Formula; Symmetry; System; Functional; Calculated smallest direct gap [eV]; experiment
B3N2P; I-4m2; +1.5% biaxial strain in the (110) plane; DD-r²SCANH; 2.787; -
zinc-blende BP; -; -; HSE06 hybrid DFT; 4.346; BP (F-43m): smallest direct gap 4.25 eV (film, photo- and electroreflectance)
SrGeF6; #225; -; HSE12; 9.325; -
half-Heusler TiPtGe; F-43m; +0.75% uniaxial strain along [110]; HSE06 hybrid DFT; 2.518; -
ordered Cd0.5Zn0.5S0.5Se0.5; #156; -2.4% (0001) biaxial strain; SCAN0; 3.070; Cd0.5Zn0.5S0.5Se0.5 (wurtzite, P63mc): band gap 2.43 eV (film, 300 K, optical transmission)
PbO; Pnma; at 3 GPa; GLLB-SC; 3.178; PbO (P4/nmm) at ambient pressure: smallest direct gap 2.84 eV (300 K, optical absorption)
Li4SrAs2; #166; in the unit cell of Li4SrP2; r2SCAN meta-GGA; 1.993; -
ordered CdS0.8Se0.2; #160; external pressure of 6 GPa; DFT-LDA; 0.706; -